DFT results

In the lab, LiNbO2 (P63/mmc) shows a volume of 9.66 Å³/atom (diffraction).
Q: What does r2SCAN give for LiNbO2 in P63/mmc?
A: The volume per atom is 9.5 Å³/atom.

Q: What does LDA give for intermetallic Hf2FeIr in Fm-3m?
A: The total magnetic moment per atom is 0.21 μB per atom.